Simulation summary

When a two-dimensional structure of indium(II) sulfide (space group C2/m) (1L) is calculated with HSE06@PBE, the theoretical Eg is 2.75 eV. Measurements on bulk InS (orthorhombic, Pnnm) find a band gap of 2.11 eV (single crystal, 10 K, optical absorption).

When ordered Sn₀.₅Ge₀.₅O₂(001) surface (space group P2₁/c) (7.4 Å thick) is calculated with PBEsol, the electron affinity is 6.48 eV.

We ran PBEsol on IrSbTe (space group Pca2₁) (remark: doubtful) and found that its E_f is -0.44 eV per atom.

We ran PBEsol on neutral Vac_Nb in ordered Ta₀.₅Nb₀.₅P (space group Imm2) (32-site supercell, all Δμ = 0 relative to the elemental phases) and found that its ΔEf is 5.12 eV.

We ran PBE on InAlO₃ (space group C2/m) and found that its effective mass of electrons is 0.29 m₀.

When FeCoSi₄(112̄0) surface (space group R3̄m) (7.6 Å thick) is calculated with SevenNet-l3i5 (machine-learned potential), the surface formation energy is 1.71 J/m^2.

We ran PBE on Pb₆SeS₅ (space group C2/m) and found that its ΘD (elastic) is 217.9 K.

When zircon-type scandium(III) phosphate(110) surface (9.3 Å thick) is calculated with PBE, the ionization potential is 7.85 eV.

We ran PBE on Mo_Nb in TiNbRu₄Al₂ (space group R3̄m) (1 in every 4 substituted) (remark: doubtful) and found that its density of electronic states g(E) within roughly 0.4 eV on either side of the Fermi level is 0.389 states/eV per atom.

When Fe_Pt (next to 3 Se and 3 Te) in ordered PtSe₁.₅Te₀.₅ (space group P3m1) (12.5% Fe substitution) is calculated with rev-vdW-DF2, the density of electronic states g(E) within roughly 0.4 eV on either side of the Fermi level is 0.606 states/eV per atom, the spin polarization ratio near the Fermi energy is -3.27 %, the total magnetization of the cell is 0.472 μ_B and the maximum local spin moment is 0.803 μ_B.

When ordered Si₀.₅Ge₁.₅N₂O (space group P1) is calculated with MACE-MPA-0+D3(BJ) (machine-learned potential), the G_VRH is 61.13 GPa, the Hill-averaged Young's modulus is 149.5 GPa, the highest Γ-point phonon frequency of the simulation cell is 931.8 cm⁻¹, the mixing energy relative to Ge₂N₂O and Si₂N₂O in the Cmc21 structure is 1.535 meV atom⁻¹, the Poisson's ratio (Hill) is 0.223 and the speed of sound (longitudinal, polycrystalline) is 6.427 km s⁻¹.

When Mo_As in niobyl arsenate (space group P4/nmm) (1 in every 4 substituted) is calculated with PBEsol, the energy of substitution is -1.89 eV.

When the (100) surface of Mg4ZnO5 (space group C2/m) (4.3 Å film) is calculated with MACE-MPA-0+D3(BJ) (machine-learned potential), the surface formation energy is 3.30 J/m^2.

We ran PBEsol on the (110) surface of rock-salt HfN (space group Fm-3m) (9.5 Å film) and found that its workfunction is 3.56 eV. Measurements on HfN (Fm-3m) find a work function of 3.7 eV.

When a two-dimensional structure of ordered WS₁.₅Se₀.₅ (space group Cm) (2-layer stack) is calculated with rev-vdW-DF2 (remark: doubtful), the electron affinity is 3.78 eV.

When YScAl₃N₅ (space group Imm2) is calculated with PBE, the E_f is -1.22 eV per atom.

We ran rSCAN on the (10-10) surface of wurtzite AlAs (space group P63mc) (7.0 Å film) and found that its electron affinity is 3.78 eV. Experimentally, AlAs (F-43m) has an electron affinity of 3.5 eV (300 K).

We ran PBEsol on the (010) surface of In4N3Cl3 (space group Cm) (7.6 Å film) and found that its theoretical direct gap Eg,dir is 0.238 eV.

When neutral Vac_Sb in CaZn₂AsSb (space group P3m1) (periodic cell with 30 atoms) is calculated with WC, the density of electronic states g(E) within roughly 0.4 eV on either side of the Fermi level is 0.122 states/eV per atom.

When ordered Mg₀.₂₅Cd₀.₅Zn₀.₂₅O (space group P3m1) is calculated with MACE-MPA-0 (machine-learned potential), the atomic volume is 14.6 Å^3/atom.

When SrAl₄ (space group I4/mmm) is calculated with PBE, the density of electronic states g(E) within roughly 0.2 eV on either side of the Fermi level is 0.248 states/eV per atom.

When Sc₂BiO₄Br (space group P4/mmm) is calculated with r2SCAN, the hole conductivity effective mass (directional harmonic mean) is 1.272 m₀.

We ran PBEsol on ZrTi₂C(112̄0) surface (space group P6₃/mmc) (7.6 Å thick) and found that its average nearest-neighbour interatomic distance is 2.247 Å, its vertical distance between the film's topmost and bottommost nuclei is 5.935 Å and its smallest interatomic separation is 1.995 Å.

We ran PBEsol on copper chromium diselenide(112̄0) surface (space group R3m) (3.7 Å thick) and found that its workfunction is 4.82 eV.